Simulation summary

| crystal | space group | system | functional | remark | calculated direct gap E<sub>g</sub>,dir [eV] | measured |
|---|---|---|---|---|---|---|
| BP | P63/mmc | sheet, 1 layer | HSEsol | - | 1.343 | BP (F-43m): smallest direct gap 4.25 eV (film, photo- and electroreflectance) |
| PbSi5C6 | P31m | (10-10) surface, 9.6 Å film | HSE06@PBE | - | 2.755 | - |
| Na3HF2 | C2/m | (100) surface, 5.0 Å film | HSE06@PBE | - | 4.420 | - |
| (001)-oriented KSbS<sub>2</sub> surface | C2/c, monoclinic | 11.7 Å slab | PBEsol | - | 1.218 | bulk KSbS2 (C2/c): band gap 1.67 eV (polycrystal, 300 K, database entry flagged as not calculated) |
| (10-10)-oriented wurtzite ZnS surface | P6<sub>3</sub>mc, hexagonal | 13.3 Å slab | PBEsol | - | 2.081 | bulk ZnS (2H, P63mc): band gap 3.91 eV (2 K, gap at Gamma) |
| periclase (MgO) | - | (001) surface, 12.8 Å slab | GLLB-SC | - | 7.661 | bulk MgO (rock salt, Fm-3m): band gap 7.7 eV |
| (11-20)-oriented GaAlN<sub>2</sub> surface | P3m1, trigonal | 7.9 Å slab | HSE06@PBE | - | 3.281 | - |
| (110)-oriented fluorite CdF<sub>2</sub> surface | Fm-3m, cubic | 9.7 Å slab | PBE | - | 2.883 | bulk CdF2 (Fm-3m): smallest direct gap 8.7 eV |
| GeSi<sub>3</sub> | Pmc2<sub>1</sub>, orthorhombic | - | PBEsol | doubtful: the gap is so narrow that the bands may be crossed or inverted | 0.295 | - |
| In<sub>2</sub>Ga<sub>3</sub>PAs<sub>4</sub> | R3m, rhombohedral | - | HSE06+D3(BJ) | - | 0.799 | - |
| K2MgCl4 | I4/mmm | (100) surface, 12.3 Å film | PBEsol | - | 4.729 | - |
| (111)-oriented vacancy-ordered double perovskite Rb<sub>2</sub>TiCl<sub>6</sub> surface | - | 17.7 Å slab | HSE06 | - | 3.567 | - |
| (010)-oriented Al<sub>3</sub>InN<sub>4</sub> surface | Cm, monoclinic | 8.0 Å slab | HSE06 | - | 2.728 | - |
| (110)-oriented rock-salt LiCl surface | - | 9.0 Å slab | PBEsol | - | 5.061 | bulk LiCl (NaCl structure, Fm-3m): band gap 9.5 eV (approximate value) |
| InGaN2 | P3m1 | (11-20) surface, 6.7 Å film | LDA | - | 0.938 | In0.5Ga0.5N (alloy, wurtzite, P63mc): band gap 1.75 eV (film, 295 K, optical absorption) |
| (110)-oriented chalcopyrite AgGaSe<sub>2</sub> surface | I-42d, tetragonal | 6.3 Å slab | HSE06 | - | 2.159 | bulk AgGaSe2 (I-42d): band gap 1.8 eV (powder, optical band gap) |
| ZnSe | - | (110) thin film, thickness ≈ 8 Å, Te substituted for the outermost Se | r²SCAN | - | 2.183 | - |
| BiSbSe<sub>3</sub> | Cm, monoclinic | ultrathin sheet, 1 ML | r2SCAN+rVV10 | - | 1.317 | - |
| (110)-oriented cubic LaH<sub>3</sub> surface | - | 9.8 Å slab | LDA | - | 0.605 | bulk LaH3 (Fm-3m): optical gap 1.87 eV |
| (010)-oriented AlBN<sub>2</sub> surface | Cm, monoclinic | 5.3 Å slab | PBEsol | - | 1.973 | - |
| Mg<sub>2</sub>H<sub>2</sub>O<sub>3</sub> | P-3m1, trigonal | - | LDA | - | 4.011 | - |
| (110)-oriented AlTaO<sub>4</sub> surface | I4<sub>1</sub>md, tetragonal | 6.9 Å slab | PBEsol | - | 3.383 | - |
| Ca<sub>3</sub>BN<sub>3</sub> | P4/mmm, tetragonal | - | revPBE | - | 0.771 | - |
| Sc<sub>4</sub>AlInN<sub>6</sub> | Pmmn, orthorhombic | - | PBE | - | 0.937 | - |